Calculated properties

Fe4Na6O9 (C2); r2SCAN; largest atomic moment 3.57 μB; magnetisation 0.00 T; lead of parallel spins over the best other order -277 meV per magnetic atom
Mn2CuSrO6 (C2/m); PBE; largest atomic moment 2.37 μB; magnetisation 0.00 T; lead of parallel spins over the best other order -21 meV per magnetic atom
KVMo2O8 (P-3m1); r2SCAN+rVV10 (remark: the magnetic order is undecided); largest atomic moment 1.37 μB; magnetisation 0.00 T
Sr2NiNbO6 (I4/mcm); r2SCAN; largest atomic moment 1.35 μB; magnetisation 0.00 T; lead of parallel spins over the best other order -26.4 meV per magnetic atom
SnFeO2F2 (I4_1md); r2SCAN+U; largest atomic moment 3.47 μB; magnetisation 0.00 T; lead of parallel spins over the best other order -2.6 meV per magnetic atom
Mo3CsO8 (P-3m1); HSE06; largest atomic moment 1.53 μB; magnetisation 0.00 T; lead of parallel spins over the best other order -33 meV per magnetic atom
Rh4CoFe3 (Im-3m); r2SCAN; largest atomic moment 3.43 μB; magnetisation 1.79 T; size of the spin polarisation at Fermi level 73 %; lead of parallel spins over the best other order 63 meV per magnetic atom
Be2Co2U (I4/mmm); PBE; largest atomic moment 1.41 μB; magnetisation 0.28 T; size of the spin polarisation at Fermi level 35 %; lead of parallel spins over the best other order 49 meV per magnetic atom
Ti2GdNaO6 (Pmn2_1); r2SCAN+U (remark: the magnetic order is undecided); largest atomic moment 6.87 μB; magnetisation 0.73 T; lead of parallel spins over the best other order 0.0 meV per magnetic atom
Os5FeZr3 (R-3m); PBE; largest atomic moment 1.87 μB; magnetisation 0.00 T; size of the spin polarisation at Fermi level 0.0 %; lead of parallel spins over the best other order -1 meV per magnetic atom
Cu7O8 (Immm); r2SCAN; largest atomic moment 0.72 μB; magnetisation 0.08 T; size of the spin polarisation at Fermi level 15 %; lead of parallel spins over the best other order -38.5 meV per magnetic atom
Fe2CrSi (Fm-3m); r2SCAN; largest atomic moment 1.95 μB; magnetisation 0.00 T; lead of parallel spins over the best other order -50 meV per magnetic atom; vs lab value: saturation moment per atom = 0.525 μB (polycrystal, 5 K, SQUID magnetometry)
FeRuTa2O8 (Imm2); r2SCAN+U; largest atomic moment 3.94 μB; magnetisation 0.00 T; lead of parallel spins over the best other order -60 meV per magnetic atom
Ta3NiS6 (P6_322); r2SCANh; largest atomic moment 1.39 μB; magnetisation 0.09 T; lead of parallel spins over the best other order 18 meV per magnetic atom
Cs2SbBr2Cl4 (P4/mmm); r2SCAN+rVV10 (remark: the magnetic order is undecided); largest atomic moment 0.15 μB; magnetisation 0.01 T; size of the spin polarisation at Fermi level 13 %; lead of parallel spins over the best other order 2 meV per magnetic atom
CrZrB4 (P6/mmm); r2SCAN; largest atomic moment 2.13 μB; magnetisation 0.45 T; size of the spin polarisation at Fermi level 56 %; lead of parallel spins over the best other order 31 meV per magnetic atom
Sn2FeMn2 (C2/m); r2SCAN; largest atomic moment 3.62 μB; magnetisation 1.23 T; size of the spin polarisation at Fermi level 37 %; lead of parallel spins over the best other order 6.5 meV per magnetic atom
AlFeCa2PO3 (P4/nmm); r2SCAN; largest atomic moment 2.26 μB; magnetisation 0.00 T; size of the spin polarisation at Fermi level 0.0 %; lead of parallel spins over the best other order -160 meV per magnetic atom
VMnO3 (R3c); PBE; largest atomic moment 3.25 μB; magnetisation 0.00 T; size of the spin polarisation at Fermi level 0.0 %; lead of parallel spins over the best other order -56.6 meV per magnetic atom
SnCr2O6 (P4_2/mnm); PBE; largest atomic moment 1.72 μB; magnetisation 0.49 T; size of the spin polarisation at Fermi level 100 %; lead of parallel spins over the best other order 36 meV per magnetic atom
Cm3NiPd2 (Pnma); r2SCAN; largest atomic moment 6.85 μB; magnetisation 0.00 T; size of the spin polarisation at Fermi level 0.0 %; lead of parallel spins over the best other order -21 meV per magnetic atom
Cr3AlB2 (Pmm2); r2SCAN; largest atomic moment 3.18 μB; magnetisation 0.00 T; size of the spin polarisation at Fermi level 0.0 %
Fe2RuCl6 (C2/m); r2SCAN+rVV10; largest atomic moment 3.49 μB; magnetisation 0.00 T; lead of parallel spins over the best other order -1 meV per magnetic atom
LiNiAsO4 (Imma); r2SCAN+U; largest atomic moment 1.70 μB; magnetisation 0.00 T; lead of parallel spins over the best other order -11 meV per magnetic atom
FeMnCa2O5 (Ima2); r2SCAN+U; largest atomic moment 3.67 μB; magnetisation 0.00 T; lead of parallel spins over the best other order -113 meV per magnetic atom
FeCu2I4 (I-42m); r2SCAN+U; largest atomic moment 3.57 μB; magnetisation 0.00 T; lead of parallel spins over the best other order -2 meV per magnetic atom
Heusler SnMnCo2; r2SCAN; largest atomic moment 3.40 μB; magnetisation 1.15 T; size of the spin polarisation at Fermi level 29 %; lead of parallel spins over the best other order 102.7 meV per magnetic atom; vs lab value: ordered moment = 4 μB (L2_1, for Mn); SnMnCo2 (Fm-3m): saturation magnetisation = 0.993 T (298 K, effective magnetisation, includes small anisotropy contribution; 100 nm film, ferromagnetic resonance)
Co5H (P-3m1); r2SCAN; largest atomic moment 1.99 μB; magnetisation 1.84 T; size of the spin polarisation at Fermi level 72 %; lead of parallel spins over the best other order 24 meV per magnetic atom
Mn7Zn2S9 (P3m1); r2SCAN; largest atomic moment 4.12 μB; magnetisation 0.00 T; lead of parallel spins over the best other order -184 meV per magnetic atom
Ti3Br8 (C2); r2SCAN+rVV10; largest atomic moment 1.11 μB; magnetisation 0.00 T; lead of parallel spins over the best other order -17 meV per magnetic atom
PbBiCu4FeS6 (Pmc21); r2SCAN; largest atomic moment 3.25 μB; magnetisation 0.00 T; lead of parallel spins over the best other order -214 meV per magnetic atom
MoCl4 (P-31m); r2SCAN+U+rVV10; largest atomic moment 1.37 μB; magnetisation 0.00 T; lead of parallel spins over the best other order -2 meV per magnetic atom